Simulation summary

| Formula | Symmetry | Method | Remark | Result | experiment |
|---|---|---|---|---|---|
| CuIn2AsS2 | #119 | Boltzmann equation in r2SCAN | without scattering by electrons | κ_ph anisotropy ratio (max/min, 300 K, r2SCAN-BTE) 1.42; smallest principal value of the lattice thermal conductivity tensor at 300 K from the Boltzmann transport equation with r²SCAN 4.77 W/m·K; κ_l,avg (300 K, phonon BTE, r2SCAN) 6.10 W/m·K | - |
| cubic boron arsenide | - | Boltzmann equation in r2SCAN | - | κ_ph anisotropy ratio (max/min, 300 K, r2SCAN-BTE) 1.00; smallest principal value of the lattice thermal conductivity tensor at 300 K from the Boltzmann transport equation with r²SCAN 1408.43 W/m·K; mean relative phonon linewidth at 300 K (r2SCAN) 0.0 %; κ_l,avg (300 K, phonon BTE, r2SCAN) 1408.43 W/m·K | thermal conductivity = 2400 W/(m K) (295 K, nanosecond TDTR with no transducer) |
| Ga7AlSb8 | #216 | Boltzmann equation in r2SCAN | - | κ_ph anisotropy ratio (max/min, 300 K, r2SCAN-BTE) 1.00; smallest principal value of the lattice thermal conductivity tensor at 300 K from the Boltzmann transport equation with r²SCAN 35.86 W/m·K; r2SCAN BTE mode-averaged phonon linewidth normalized by frequency at 300 K 0.50 %; r2SCAN direction-averaged lattice thermal conductivity κ_L at 300 K 35.9 W/m·K | - |
| Ho3VO6 | #148 | Boltzmann equation in r2SCAN | without scattering by spins | κ_ph anisotropy ratio (max/min, 300 K, r2SCAN-BTE) 1.01; smallest principal value of the lattice thermal conductivity tensor at 300 K from the Boltzmann transport equation with r²SCAN 3.76 W/m·K; κ_l,avg (300 K, phonon BTE, r2SCAN) 3.80 W/m·K; r²SCAN κ_l,avg at T = 300 K and grain size d = 20 nm 1.96 W/m·K | - |
| Sc4Te5Se | #12 | Boltzmann equation in r2SCAN | without scattering by electrons | κ_ph anisotropy ratio (max/min, 300 K, r2SCAN-BTE) 2.45; smallest principal value of the lattice thermal conductivity tensor at 300 K from the Boltzmann transport equation with r²SCAN 1.39 W/m·K; r2SCAN direction-averaged lattice thermal conductivity κ_L at 300 K 2.27 W/m·K | - |
| ZrTeS | P3m1 | Boltzmann equation in r2SCAN+rVV10 | without scattering by electrons | κ_ph anisotropy ratio (max/min, 300 K, r2SCAN-BTE) 6.37; smallest principal value of the lattice thermal conductivity tensor at 300 K from the Boltzmann transport equation with r²SCAN 1.91 W/m·K; average κ_lat (r2SCAN+vdW, 300 K) 8.7 W/m·K | - |
| Mg3In2Se6 | #146 | Boltzmann equation in r2SCAN | - | κ_ph anisotropy ratio (max/min, 300 K, r2SCAN-BTE) 1.16; smallest principal value of the lattice thermal conductivity tensor at 300 K from the Boltzmann transport equation with r²SCAN 3.61 W/m·K; mean relative phonon linewidth at 300 K (r2SCAN) 1.3 %; κ_l,avg (300 K, phonon BTE, r2SCAN) 3.81 W/m·K | - |
| Mg30CdZnO32 | P4/mmm | Boltzmann equation in r2SCAN | - | κ_ph anisotropy ratio (max/min, 300 K, r2SCAN-BTE) 1.06; smallest principal value of the lattice thermal conductivity tensor at 300 K from the Boltzmann transport equation with r²SCAN 20.42 W/m·K; r2SCAN BTE mode-averaged phonon linewidth normalized by frequency at 300 K 0.94 %; r2SCAN direction-averaged lattice thermal conductivity κ_L at 300 K 21.2 W/m·K | - |